Computed values

GeSi9C2 (Pm), -1% uniaxial strain along [100] by PBEsol → a 6.208 Å, unit cell dimension b 3.568 Å, lattice parameter c 8.783 Å, volumetric mass density 2.982 g/cc, mean nearest-neighbour distance 2.084 Å, shortest bond length from C to its first coordination sphere 1.912 Å
orthorhombic InOBr (Pmmn), +4.5% [010] uniaxial strain by PBE+D3(BJ) (remark: without LO-TO splitting) → highest Γ-point phonon frequency 527 cm⁻¹
GeSi3O8 (C2/m) by PBE → calculated direct gap Eg,dir 3.761 eV
monoclinic Ti2CN (Cm) by PBEsol → volumetric mass density 5.271 g/cc, mean nearest-neighbour distance 2.110 Å, a 15.60 Å, unit cell dimension b 3.005 Å, lattice parameter c 5.205 Å, angle β between the conventional lattice vectors a and c 109.5 °
tetragonal KNaMgF4 (I4mm), -1.2% equibiaxial strain in (001) by PBE+rVV10L (remark: doubtful) → hole effective mass mh* harmonically averaged over directions 3.917 mₑ
monoclinic CdHgZn2Te4 (Cm), +2% [010] uniaxial strain by PET-MAD-S 1.6 (machine-learned potential) → mean atomic volume 32.0 Å³ per atom
delafossite AgScO2 (R-3m) by SevenNet-0 (machine-learned potential) (remark: without LO-TO splitting) → highest Γ-point phonon frequency 626 cm⁻¹
WTeO6 (Pmma) by rev-vdW-DF2 → volumetric mass density 6.864 g/cc, mean nearest-neighbour distance 1.861 Å, a 3.840 Å, unit cell dimension b 3.792 Å, lattice parameter c 13.54 Å, mean distance between the tellurium site and the 5 closest atoms 1.951 Å
WTe2, free-standing 2D crystal, +1.5% uniaxial strain along the shortest lattice vector by HSE06@PBE → electron affinity (EA) 3.22 eV
tetragonal TaAs (I41md), lattice fixed to that of TaP by PET-MAD-S 1.6+D3(BJ) (machine-learned potential) → B0 287 GPa
ferroelectric orthorhombic ZrO2, -1% equibiaxial strain in (001) by PBEsol → calculated band gap 3.84 eV [expt.: ZrO2 (phase not stated): band gap 5.8 eV (gate oxide)]
cubic Ir2Sb (Fm-3m) by WC → average DOS within approximately ±0.2 eV of the Fermi level 0.326 states/eV per atom, Fermi-surface average of vF 9.917 10⁵ m/s
NaNbSeS (P-6m2), -2.25% uniaxial strain along [0001], other dimensions held by PBE+rVV10L → hole effective mass mh* harmonically averaged over directions 0.640 mₑ
LaInSb (I41md), at 0.5 GPa by PBE → average DOS within approximately ±0.2 eV of the Fermi level 0.428 states/eV per atom
trigonal WSSe (P-3m1), [1-100], [11-20] shear strain component = +3% by PBE+D3(BJ) → mean nearest-neighbour distance 2.442 Å, shortest bond length from W to its first coordination sphere 2.402 Å, longest W–neighbour distance in the first coordination sphere 2.542 Å
rhombohedral BiSb3Se3Te3 (R3m), +0.8% equibiaxial strain in (001) by MACE-MPA-0+D3(BJ) (machine-learned potential) → mean atomic volume 29.5 Å³ per atom
tetragonal ordered InP0.5As0.5 (P-4m2), [110], [001] shear strain component = +1.2% by PET-OMAD-S (machine-learned potential) (remark: without LO-TO splitting) → highest Γ-point phonon frequency 298 cm⁻¹
SnSiO4 (Cmmm), +0.5% biaxial strain in the (010) plane by rigid-ion Morse (force field) → strain energy 1.065 meV/atom, ⟨σ∥⟩ (tension positive) 3.356 GPa
monoclinic ordered Mg0.25Zn0.75O (Pm) by LDA+U → calculated direct gap Eg,dir 1.807 eV [expt.: Mg0.25Zn0.75O (alloy, P63mc): band gap 3.83 eV (film, optical absorption)]
Cd5SeTe4 (R3m), +0.8% biaxial strain in the (0001) plane by MACE-MPA-0 (machine-learned potential) → strain energy 0.892 meV/atom, ⟨σ∥⟩ (tension positive) 0.500 GPa
PtS2 (P-3m1), -1% biaxial strain in the (0001) plane by LDA → strain energy 2.922 meV/atom, ⟨σ∥⟩ (tension positive) -2.837 GPa
cubic InAs (F-43m), -1% equibiaxial strain in (001) by revPBE+D3(BJ) → strain energy 1.206 meV/atom, ⟨σ∥⟩ (tension positive) -0.707 GPa
monoclinic CuZr (Cm) by r2SCAN → mean atomic volume 17.4 Å³ per atom
rhombohedral Mg2ScGa3O8 (R-3m) by PBEsol → enthalpy of formation -2.51 eV per atom
CuGaSSe (P3m1), +1.5% uniaxial strain along [0001] by PBE+D3(BJ) → average DOS within approximately ±0.2 eV of the Fermi level 0.238 states/eV per atom, Fermi-surface average of vF 2.310 10⁵ m/s
monoclinic Zr4S2SeTe5 (Pm) by rev-vdW-DF2 → mean distance between the zirconium site and the 6 closest atoms 2.813 Å
tetragonal Pb2ZrSnO6 (P4mm) by HSE06 → calculated direct gap Eg,dir 3.884 eV
trirutile CoTa2O6, alternating spin-up and spin-down (001) planes by PBEsol → calculated band gap 0.26 eV [expt.: CoTa2O6 (P42/mnm): optical gap 3.22 eV (taking the gap as direct, at an unstated temperature, by diffuse reflectance, on a powder)]
cubic ordered In0.75Ga0.25As (P-43m) by MACE-MPA-0+D3(BJ) (machine-learned potential) → mean atomic volume 27.3 Å³ per atom
orthorhombic MnCoFe6 (Pmm2), at a pressure of 16 GPa by PBE → mean atomic volume 9.7 Å³ per atom
tetragonal MnFe (P4/mmm), +2.4% strain along [001], no Poisson relaxation by MEAM (force field) → lowest zone-centre optic mode frequency (negative when imaginary) 128.1 cm⁻¹
WMoSe3Te, free-standing 2D crystal by PBE (remark: doubtful) → ionization energy 5.23 eV